Calculated properties

Calculations on Bi4Si5O14(AsO4) in Pm with HSE06 yield a volume of 14.3 Å³ per atom. Calculations on La3Cu4Ge4 in Immm with r2SCAN+rVV10 yield an E_form of -0.69 eV atom⁻¹. With r2SCAN+rVV10, we obtain for a (112) slab of ScZr2In in I4/mmm a work function φ of 4.04 eV. Calculations on TiWNi6 in P4/mmm with r2SCAN yield an E_form of -0.24 eV atom⁻¹. Calculations on Tb2CoAl4Ge2 in I4/mmm with r2SCAN yield a rigidity modulus of 74 GPa and an E-modulus of 178 GPa. Calculations on the (331) surface of Ti3Zn3O in Fd-3m with r2SCAN yield a surface energy γ of 1.96 J m-2. With r2SCAN+rVV10, we obtain for MgZn2Sb2 in P-3m1 (spin-unpolarized) an E_form of -0.18 eV atom⁻¹. With r2SCANh, we obtain for Ga8Nb7SbO32 in Cm a magnetization M of 0.00 μB/atom. With r2SCAN+rVV10, we obtain for Ra19In9N9 in C2/m a mass density of 7.41 g/cm^3, an energy above the convex hull of competing phases of 18 meV atom⁻¹, a cohesive energy of the solid of 3.16 eV atom⁻¹ and a Fermi-level density of states of 0.29 per eV per atom. Calculations on Mn9Fe4Ga11 in Cmmm with r2SCAN yield a bulk modulus of 98 GPa. Calculations on the (112) surface of La2In3Bi3 in Pmmm with r2SCAN (remark: on (112), O next to La, H to Bi) yield a r²SCAN co-adsorption energy of adjacent H2O fragments of -0.34 eV. With r2SCAN, we obtain for LaAlSi2 in P-3m1 a volume of 21.8 Å³ per atom. Experimentally, it has a volume of 21.80 Å³/atom (diffraction). With r2SCAN, we obtain for stannite Cu2ZnGeS4 in I-42m an electronic contribution to the dielectric constant from r2SCAN of 8.10. In the lab, Cu2ZnGeS4 (phase not stated) shows an electronic permittivity of 6.3 (Sellmeier extrapolation to infinite wavelength, spectroscopic ellipsometry). With r2SCAN, we obtain for Ba8PtO2 in C2/m a mass density of 4.73 g/cm^3, an energy above the convex hull of competing phases of 128 meV atom⁻¹, a cohesive energy of the solid of 3.61 eV atom⁻¹ and a Fermi-level density of states of 0.76 per eV per atom. Calculations on Sr24AlIr7O48 in P1 with r2SCAN yield an E_form of -2.33 eV atom⁻¹. Calculations on LaY7Ta24N48 in Cm with r2SCANh yield a calculated band gap of 1.42 eV. Calculations on Zr2NbGe2 in P4/mbm with r2SCAN+rVV10 yield a mass density of 7.61 g/cm^3, an energy above the convex hull of competing phases of 15 meV atom⁻¹, a cohesive energy of the solid of 6.23 eV atom⁻¹ and a Fermi-level density of states of 0.38 per eV per atom. Calculations on NaCeSe2 in R-3m with r2SCAN yield a volume of 27.9 Å³ per atom. Calculations on TbBiCl6 in Amm2 with r2SCAN+rVV10 yield a rigidity modulus of 17 GPa and an E-modulus of 43 GPa. Calculations on TiNbC2 in R-3m with r2SCAN (remark: metallic, and in good metals electrons carry most of the heat) yield an electronic thermal conductivity from the Wiedemann–Franz law at 300 K of 38.00 W m⁻¹ K⁻¹, an average sound velocity vm of 6.33 km/s, a longitudinal sound velocity along the fastest direction of 9.72 km/s, a speed of the slowest acoustic mode in its slowest direction of 5.50 km/s, a characteristic acoustic impedance of the polycrystalline material of 60.2 MRayl and a κ_min (Cahill, 300 K) of 1.60 W m⁻¹ K⁻¹. Calculations on a (001) slab of TlBi in P21/m with RPBE (remark: relaxed again to a c axis 7% longer than its try's) yield an energy of adsorption of CO (GGA-RPBE) of -0.03 eV, an energy of adsorption of COOH (GGA-RPBE) of 0.39 eV and a DFT-RPBE adsorption energy of CO relative to that of COOH of -0.42 eV. With r2SCAN+rVV10, we obtain for Ba2PtO3 in Immm a volume of 17.4 Å³ per atom. Calculations on ordered Ge0.125Si0.875O2 in Immm with HSE06 yield a calculated band gap of 6.70 eV. Calculations on a (01-1) slab of Ta3Ni7 in P-1 (spin-unpolarized) with r2SCAN yield a work function φ of 4.65 eV.